orthorhombic Sb$_{2}$Se$_{3}$ in Pnma by HSE06+D3 → calculated band gap 1.36 eV; vs expt.: band gap 1.2 eV (300 K)
monoclinic KLa$_{5}$C$_{2}$Cl$_{10}$ in P2$_{1}$/c by r²SCAN+rVV10 → calculated band gap 2.22 eV
tetragonal Ba$_{4}$Sr$_{12}$LaAsS$_{16}$ in I4/m by HSE06 → calculated band gap 1.64 eV
monoclinic PdSeS in P2$_{1}$/c by HSE06 with spin-orbit coupling → calculated band gap 0.83 eV; vs expt.: PdSeS (alloy, Pbca): band gap 0.65 eV
rhombohedral Ir$_{2}$Si$_{3}$S$_{3}$ in R-3 by HSE06 → calculated band gap 1.78 eV
orthorhombic GaAl$_{2}$P$_{3}$ in Cmc2$_{1}$ by r²SCAN+rVV10 → calculated band gap 1.96 eV
cubic BaPdSe in P2$_{1}$3 by HSE06 → calculated band gap 1.17 eV
Rb6Al3H4F11 in P-42m by HSE06 → calculated band gap 7.13 eV